First-principles data

| Formula | Symmetry | Case | Method | Remark | Ionization energy [eV] | experimental value |
|---|---|---|---|---|---|---|
| Cu2GaAlO4 | C2/m | (010) surface, 7.4 Å film | GGA-PBE | - | 4.73 | - |
| GeCSi6 | Cm | (010) face, 7.3-Å-thick slab | r2SCAN meta-GGA | - | 5.05 | - |
| GeSiO4 | P21/c | (001) surface, 9.3 Å film | PBE0@PBE | - | 8.93 | - |
| trirutile magnesium tantalate | - | (001) face, 4.6-Å-thick slab | GGA-PBE | - | 7.45 | - |
| CaC2-type barium peroxide | - | (001) face, 10.3-Å-thick slab | GGA-PBEsol | - | 4.41 | - |
| AlBN2 | P3m1 | (11-20) face, 10.0-Å-thick slab | r2SCAN+rVV10 | - | 5.25 | - |
| Na2LiF3 | P-3m1 | (10-10) face, 11.0-Å-thick slab | PBE+D4 | - | 6.65 | - |
| InGaAlAs3 | - | (11-20) film, about 8 Å thick (on the ordered crystal's own axes) | HSE06@PBE | - | 5.46 | - |
| Pb3Se2Te | Immm | (100) face, 6.7-Å-thick slab | GGA-PBE | - | 4.44 | - |
| rutile (titanium dioxide) | - | (110) face, 9.7-Å-thick slab | r2SCAN meta-GGA | - | 7.78 | ionisation energy 8.2 eV ((110) face) |
| Li3AgCl3Br | I4mm | (100) face, 12.9-Å-thick slab | GGA-PBE | - | 5.79 | - |
| Al2TeSe | R3m | sheet, 2 layers | DFT-LDA | doubtful | 5.29 | - |
| WMoS2Se2 | Pm | ultrathin sheet, 2 ML | rev-vdW-DF2 | doubtful | 6.02 | - |
| GaAlNP | R3m | (11-20) face, 3.5-Å-thick slab | r2SCAN meta-GGA | - | 4.97 | - |
| lead selenite (PbSeO3) | P2_1/m | ultrathin sheet, 1L nanosheet | DFT-LDA | - | 5.99 | - |
| CdHgZnTe3 | P3m1 | (11-20) face, 4.5-Å-thick slab | PBE+D3(BJ) | - | 5.19 | - |
| cotunnite-type lead fluoride | - | (010) face, 3.9-Å-thick slab | HSE06@PBE | - | 7.87 | - |
| BiSbSe2Te | - | ultrathin sheet | r2SCAN meta-GGA | - | 5.74 | - |
| KF | Fm-3m | (001) surface, 10.8 Å film | PBE+D4 | - | 5.92 | KF (Fm-3m): ionisation energy 10.44 eV (photoelectric threshold) |
| SrCaSTe | R3m | (11-20) surface, 4.4 Å film | PW91 | - | 4.52 | - |
| α-lead(II) oxide | P4/nmm | ultrathin sheet, 5 ML | r2SCAN+rVV10 | - | 4.30 | - |
| magnesium germanium nitride (MgGeN2) | R3m | (11-20) face, 4.8-Å-thick slab | GGA-PBE | - | 5.11 | - |
| wurtzite magnesium telluride | P6_3mc | (10-10) face, 4.0-Å-thick slab | DFT-LDA | - | 6.03 | - |
| tantalum pentoxide (Ta2O5) | Cmmm | (010) face, 19.7-Å-thick slab | GGA-PBE | - | 5.61 | - |
| chalcopyrite cadmium silicon arsenide | I-42d | (110) face, 6.3-Å-thick slab | r2SCAN meta-GGA | - | 5.31 | - |
| ordered Ga0.75Al0.25As | Cm | (010) face, 6.1-Å-thick slab | HSE06@PBE | - | 5.48 | - |
| rock-salt AgCl | Fm-3m | (001) surface, 8.4 Å film | PBE0@PBE | - | 7.13 | AgCl (Fm-3m): ionisation energy 6 eV (photoemission threshold) |
| KCuS2 | Cmcm | (100) face, 5.4-Å-thick slab | PBEsol+D3(BJ) | - | 4.34 | - |
| HfTeS | - | ultrathin sheet | GGA-PBE | - | 5.06 | - |
| InAlO3 | P6_3/mmc | (10-10) face, 11.3-Å-thick slab | PBE0@PBE | - | 7.21 | - |
| ordered SnSe1.25S0.75 | Cm | ultrathin sheet, 3 ML | HSE06@PBE | doubtful | 6.45 | - |
| LiAg3Cl4 | C2/m | (100) face, 12.8-Å-thick slab | HSE06@PBE | - | 7.16 | - |